Calculated properties

[TASK] AlBNP (space group R3m), neutral O interstitial, 64-atom cell: theoretical largest gap near EF = 1.249 eV, theoretical E_LUMO − E_HOMO = 1.249 eV
[DFT-PBEsol] AgO8P3 (space group C2/m, monoclinic), Pt replacing Ag, on 1 of 4 sublattice sites (remark: doubtful): theoretical largest gap near EF = 1.677 eV
[B3PW91] RbPb2Br5 (space group Fmmm): theoretical largest gap near EF = 4.310 eV, theoretical E_LUMO − E_HOMO = 4.310 eV [lab value: RbPb2Br5 (I4/mcm): optical gap = 3.47 eV (polarized optical absorption edge)]
[r²SCAN+rVV10] BeCdSe2 (space group P-4m2, tetragonal): theoretical largest gap near EF = 2.036 eV, theoretical E_LUMO − E_HOMO = 2.036 eV